* NaCu11(PO4)4 [Cm], spin-restricted: r2SCANh theoretical bandgap 1.77 eV
* V6O11 [P-1]: HSE06 theoretical bandgap 1.17 eV
* YAg16In7B8S32 [I-4]: HSE06 theoretical bandgap 2.20 eV
* Rb16Li8Al8H47Cl [P1]: r2SCANh theoretical bandgap 3.70 eV
* NaV2O4 [Pmmn]: r2SCAN+U theoretical bandgap 0.33 eV
* alpha′-Ga2S3 [Cc]: HSE06 theoretical bandgap 2.95 eV; vs experimental value: band gap 3.4 eV
* InSbSe3 [Pnma]: DD-r2SCANH with spin-orbit coupling theoretical bandgap 1.62 eV; vs experimental value: band gap 0.92 eV (optical measurement)
* Sc5Se4 [I4/m], spin-restricted: r2SCAN+rVV10 theoretical bandgap 0.00 eV
* lithium niobate-type MgTiO3: HSE06 theoretical bandgap 5.11 eV; vs experimental value: MgTiO3 (geikielite, R-3): band gap 3.7 eV
* Cd3PCl3 [P-3m1]: HSE06 theoretical bandgap 2.92 eV; vs experimental value: Cd3PCl3 (phase not stated): optical gap 2.7 eV (UV-visible absorption)
* Y2O2Te [I4/mmm]: DD-RSH-CAM with spin-orbit coupling theoretical bandgap 1.91 eV
* LuTa3O9 [P21/m]: HSE06 theoretical bandgap 4.97 eV
* Hf7Re(P2O7)8 [P1]: r2SCAN theoretical bandgap 2.38 eV
* CdRh2O4 [Pnma]: DD-r2SCANH with spin-orbit coupling theoretical bandgap 1.90 eV
* Ca2TiO4 [I4/mmm]: r2SCAN+rVV10 theoretical bandgap 2.36 eV
* MoPt [Pmma]: r2SCAN theoretical bandgap 0.00 eV
* Y2CuTe [Cmcm]: HSE06 theoretical bandgap 0.00 eV
* Sr2Bi2O2Te3 [C2/m]: HSE06 theoretical bandgap 1.32 eV
* AgMg2GaS4 [I-42m]: an optimally tuned hybrid with spin-orbit coupling theoretical bandgap 4.04 eV
* HgCd2S3 [Cc]: DD-r2SCANH with spin-orbit coupling theoretical bandgap 1.75 eV
* wolframite-type MgWO4 [P2/c]: DD-r2SCANH with spin-orbit coupling theoretical bandgap 5.96 eV; vs experimental value: band gap 4.06 eV (wolframite, direct, optical absorption)
* α-Ge3N4: r2SCAN+rVV10 theoretical bandgap 2.80 eV
* K6CdTe4 [P63mc]: DD-RSH-CAM with spin-orbit coupling theoretical bandgap 3.11 eV; vs experimental value: band gap 2.51 eV (powder, optical)
* In24NbAs7O56 [C2]: HSE06 theoretical bandgap 2.64 eV